At the revTPSS level, MgGeN2 (P21/c) (-2% biaxial strain in the (010) plane) shows a mean atomic volume of 12 Å³/atom.
At the DFT-PBEsol level, tetragonal Sr2BaGe3O9 (P4/mmm) shows a mean atomic volume of 11 Å³/atom.
According to DFT-PBE, tetragonal Al2NiRu (P4mm) has a mean atomic volume of 13 Å³/atom.
At the SevenNet-l3i5 (machine-learned potential) level, cubic Mg3CTe (Pm-3m) (-1.2% isotropic strain within the (001) plane) shows a mean atomic volume of 18 Å³/atom.
According to DFT (LDA), Ga5AlN6 (P31m) has a mean atomic volume of 11 Å³/atom.
According to DFT-r2SCAN, tetragonal MoW7 (P-4m2) (+3% [110] uniaxial strain) has a mean atomic volume of 16 Å³/atom.
At the MACE-MPA-0 (machine-learned potential) level, rhombohedral Al2Au3Pd3 (R-3m) shows a mean atomic volume of 17 Å³/atom.
According to PET-MAD-S 1.6 (machine-learned potential), antifluorite lithium telluride (+1.5% [001] uniaxial strain) has a mean atomic volume of 23 Å³/atom. Measurements on unstrained Li2Te (Fm-3m) find a volume of 22.93 Å³/atom (diffraction).
According to MACE-MPA-0 (machine-learned potential), trigonal TiPbAg2O4 (P-3m1) (at p = 4 GPa) has a mean atomic volume of 15 Å³/atom.
According to GFN1-xTB (tight binding), orthorhombic Ni2CoRuSi8 (Cmmm) (+1.5% isotropic strain within the (001) plane) has a mean atomic volume of 15 Å³/atom.
At the MACE-MPA-0+D3(BJ) (machine-learned potential) level, trigonal Ge4S7Se (P3m1) (+2% isotropic strain within the (0001) plane) shows a mean atomic volume of 21 Å³/atom.
According to DFT-r2SCAN, rhombohedral Nb2Hf3N5 (R-3m) (-0.5% [1-100] uniaxial strain) has a mean atomic volume of 11 Å³/atom.
At the DFT-r2SCAN level, PtTl4 (Im-3m) shows a mean atomic volume of 29 Å³/atom.
At the PBE+D3 level, orthorhombic HgZn4Te5 (Imm2) shows a mean atomic volume of 30 Å³/atom.
At the MACE-MPA-0 (machine-learned potential) level, cubic Ga3In5Ni4 (P-43m) shows a mean atomic volume of 19 Å³/atom.
According to MACE-MPA-0 (machine-learned potential), trigonal NbTi2CN2 (P3m1) has a mean atomic volume of 10 Å³/atom.
At the PBE+D3(BJ) level, trigonal Ga2In2Se3Te (P3m1) (-4.5% isotropic strain within the (0001) plane) shows a mean atomic volume of 26 Å³/atom.
According to DFT-PBEsol, CaCd2P2 (P-3m1) has a mean atomic volume of 22 Å³/atom. When CaCd2P2 (P-3m1) is measured, the volume is 22.28 Å³/atom (diffraction).
At the DFT-r2SCAN level, rhombohedral CdMg4Te5 (R3m) shows a mean atomic volume of 34 Å³/atom.
At the DFT (LDA) level, rhombohedral In4CdAs4S (R3m) shows a mean atomic volume of 27 Å³/atom.
At the DFT (LDA) level, monoclinic Nb2TaCN2 (C2) shows a mean atomic volume of 11 Å³/atom.
According to MACE-MPA-0 (machine-learned potential), tetragonal PbSi2Ge3 (I-4m2) has a mean atomic volume of 25 Å³/atom.
According to DFT-PBE, delta-molybdenum mononitride (P63mc) (+0.75% [0001] uniaxial strain) has a mean atomic volume of 10 Å³/atom. Experiment gives unstrained MoN (P63mc) a volume of 10.01 Å³/atom (diffraction).
According to DFT-PBEsol, trigonal Ga2InAs3 (P3m1) (+1.6% isotropic strain within the (10-10) plane) has a mean atomic volume of 25 Å³/atom.